(0001) Co2GaGe2 surface in P-3m1, no. 164 by BEEF-vdW, on RPBE's structures => adsorption energy of H by BEEF-vdW 0.11 eV, adsorption energy of CO by BEEF-vdW -1.25 eV, adsorption energy of H less that of CO by BEEF-vdW 1.36 eV
MgAs2O6 in P-31m, no. 162 by r2SCAN => energy of formation -1.77 eV per atom
HfRhGe in Pnma, (012) surface by r2SCAN => surface energy 2.02 J/m²
PdSeO4 in C2/c, (110) surface by r²SCAN+rVV10 => semilocal electron affinity 5.35 eV, semilocal ionisation energy 6.93 eV
(211) Zr2TcSi2 surface in P4/mbm, no. 127 by r2SCAN => surface energy 2.04 J/m²
ordered In0.5Al0.5O in Pna2_1, no. 33 by evGW0 => calculated band gap 2.39 eV
ordered K0.5Li0.5F in C2/c, no. 15 by HSE06 => calculated least direct gap 8.80 eV
KNaMg2Si4O10F2 in C2 by HSE06 => calculated least direct gap 7.33 eV
ZrPdSb in F-43m by r2SCAN => net moment 0.00 μB per atom
Rb2Ag2ZrS4 in C222 by r²SCAN+rVV10 => volume 26.9 Å³ per atom
(100) Ca3MgTi8F40 surface in Cm, no. 8 by r2SCAN => surface energy 0.19 J/m²
Lu2HgO4 in C2/m, no. 12 by r2SCAN => volume 14.0 Å³ per atom
La2AgZn5 in Cmcm by r2SCAN => net moment 0.00 μB per atom
ordered Ag2Te0.5Se0.5 in P2_1, no. 4 by r2SCAN => calculated band gap 0.29 eV
(20-1) SrCu2Sn2 surface in C2/m, no. 12, slab: large by RPBE (remark: relaxed again to a volume 9% larger than its try's) => adsorption energy of S by RPBE -1.75 eV
Ag2HgSnSeS3 in Cm, no. 8 by r²SCAN+rVV10 => volume 25.0 Å³ per atom
YFe6Al6 in Immm, no. 71 by r2SCAN (remark: the magnetic order is undecided) => largest atomic moment 2.38 μB, magnetisation 0.78 T, size of the spin polarisation at Fermi level 5 %, lead of parallel spins over the best other order 4 meV per magnetic atom
Ta4GaC3 in P6_3/mmc, no. 194, no spin by r2SCAN => energy of formation -0.66 eV per atom
lanthanum diantimonide (LaSb2) in Cmce, no. 64 by r²SCAN+rVV10 => energy of formation -1.04 eV per atom [expt.: formation enthalpy = -276 kJ/mol (300 K, direct-reaction isoperibol calorimetry)]
Fe15CoP64 in C2 by HSE06 => calculated band gap 0.56 eV
Zr3InN in Cmcm by r2SCAN => elongation of the equilibrium shape 1.02, flatness of the equilibrium shape 1.07, share of the equilibrium shape on its main form of face 27 %, mean surface energy of the equilibrium shape 1.785 J/m², formation energy of a 5 nm particle -0.799 eV per atom, sphericity of the equilibrium shape 0.95
Sr2Nb5O9 in P4/mmm, no. 123 by r²SCAN+rVV10 => energy of formation -2.85 eV per atom
Ti3SnN in Cmcm, no. 63 by r2SCAN => bulk modulus 147 GPa
BeGeN2 in Pca21 by r2SCAN => calculated band gap 3.42 eV [expt.: BeGeN2 (Pmc21): band gap = 4.9 eV (powder, diffuse reflectance)]